| Formula | Symmetry | System | experiment | Method | Remark | Result |
|---|---|---|---|---|---|---|
| ZrSnS4 | P-4m2 | - | - | PET-OMat-S (machine-learned potential) | - | elastic stiffness coefficient c$_{44}$ 28.86 GPa; ν (Hill average) 0.238; isotropic aggregate V$_{P}$ 4.210 km/s; isotropic aggregate V$_{S}$ 2.468 km/s; elastic Debye temperature θ$_{D}$ 281.5 K |
| ZnCo$_{3}$Mn$_{5}$Nb$_{3}$ | #156 | - | - | DFT-PBEsol | - | isotropic aggregate V$_{S}$ 3.335 km/s; elastic Debye temperature θ$_{D}$ 482.6 K |
| CsRbBa2P2 | P-4m2 | - | - | DFT-PBEsol | - | atomic volume 39 A^3/atom |
| Pt$_{2}$Mo | #71 | - | - | PBEsol+DMFT | - | maximum long-time d-shell magnetic moment in the paramagnetic phase 0.095 μB; instantaneous d-shell moment (maximum over sites) 1.787 μB; quasiparticle mass enhancement 1.082 |
| C18H22Al2O4Se2 | P-1 | - | volume 11.39 Å³/atom (163 K, diffraction) | PET-OMat-S+D3(BJ) (machine-learned potential) | - | atomic volume 11 A^3/atom |
| C$_{2}$H$_{9}$N$_{11}$O$_{8}$ | #15 | at 0.5 GPa | - | r2SCAN+rVV10 | doubtful | conduction-band effective mass 5.42 m₀ |
| C16H22Br6F2P2Sn | P-1 | - | - | rVV10 | - | atomic volume 13 A^3/atom |
| Pd$_{6}$Ta$_{7}$ | #166 | on the lattice of Ta7Ni6 | - | MACE-MPA-0 (machine-learned potential) | - | elastic stiffness coefficient c$_{44}$ 65.99 GPa; ν (Hill average) 0.365; isotropic aggregate V$_{P}$ 5.452 km/s; isotropic aggregate V$_{S}$ 2.510 km/s; elastic Debye temperature θ$_{D}$ 344.2 K |